With r²SCAN+rVV10, we obtain for cubic BeH2O5P2 (I213) a volumetric mass density of 1.01 g cm⁻³, an energy relative to competing phases of 65 meV per atom and an energy of cohesion of 4.89 eV per atom.
With PBE, we obtain for tetragonal Rh2Si2Sm (I4/mmm) (remark: 4f moments left out) a net magnetization of 0.00 μB per atom.
With r2SCAN, we obtain for Li2LaPd2As2 (R-3m) a cell volume per atom of 18.1 Å3/atom.
Calculations on tetragonal calcium fluoroberyllate (CaBeF4) (I41/a) with PBEsol, Reuss's bound at 300 K yield a PBEsol Reuss bulk modulus K_R at 300 K of 81 GPa.
Calculations on tetragonal europium(II) sulfate (EuSO4) (I41/a) (gap: HSE06, wavelength: 589, thickness: 500) with r²SCAN with independent particles and HSE06's gap, at long wavelengths yield a static refractive index in the independent-particle approximation of 1.73 and a long-wavelength birefringence in the independent-particle approximation of 0.006. Experiment gives EuSO4 (BaSO4 type, Pnma) a refractive index of 1.666 (single crystal, at 589 nm, least principal value).
Calculations on monoclinic AcBr7Sn2 (P21/m) with r²SCAN+rVV10 yield a formation enthalpy of -1.40 eV per atom.
With r2SCAN, we obtain for LaCo3Cu2 (P6/mmm) a volumetric mass density of 8.21 g cm⁻³, an energy of cohesion of 4.36 eV per atom and a density of states at the Fermi level of 0.347 per eV per atom.
With PBE, we obtain for tetragonal GeSbTi (P4/nmm) a cell volume per atom of 19.1 Å3/atom. As measured, it has a volume of 18.76 Å³/atom (295 K, diffraction).
Calculations on cubic Ga12PtSc4 (Im-3m) with r2SCAN yield a volumetric mass density of 6.95 g cm⁻³, an energy relative to competing phases of 14 meV per atom, an energy of cohesion of 3.87 eV per atom and a density of states at the Fermi level of 0.20 per eV per atom.
Calculations on tetragonal manganese sulfide (MnS) (P4/nmm) with r2SCAN yield a computed minimum direct band gap of 2.28 eV.
With r2SCAN, we obtain for rhombohedral Sn4V6Y (R-3m) (no spin) a cell volume per atom of 17.7 Å3/atom.
With r2SCAN, we obtain for SrBr (Ibam) a formation enthalpy of -1.65 eV per atom.
With r2SCAN, we obtain for YFeN2 (I-42d) a maximum magnetic moment on an individual atom of 3.23 μB and a μ_0M of 0.00 T.
With PBEsol, at 300 K with vibrations, we obtain for rhombohedral B7MoTiV (R-3m) a vibrationally corrected PBEsol equilibrium volume at 300 K of 8.23 Å3/atom.
Calculations on Cs2ScAlS4 (C2/c) with HSE06 yield a computed minimum direct band gap of 4.11 eV, a volumetric mass density of 3.14 g cm⁻³ and an energy relative to competing phases of 54 meV per atom.
Calculations on KAlMo2O8 (P-3m1) with r²SCAN+rVV10 yield a G of 32 GPa and a Young's modulus (Y) of 80 GPa.